Computed values

1. tetragonal NpRh₂Ge₂ (I4/mmm): rVV10 magnetic moment per atom 0.88 μ_B/atom
2. tetragonal rutile SnO₂: r2SCAN polycrystalline shear modulus in the Voigt-Reuss-Hill approximation 98.83 GPa, isotropic Young's modulus in the Voigt–Reuss–Hill (VRH) scheme 255.9 GPa, elastic stiffness c11 256.1 GPa, elastic stiffness c12 175.5 GPa, elastic stiffness c13 151.3 GPa [measured: shear modulus 101.7 GPa, Young's modulus 263 GPa (298 K), C11 261.7 GPa (cassiterite (rutile structure), 298 K), C12 177.2 GPa (single crystal), C13 155.5 GPa (single crystal)]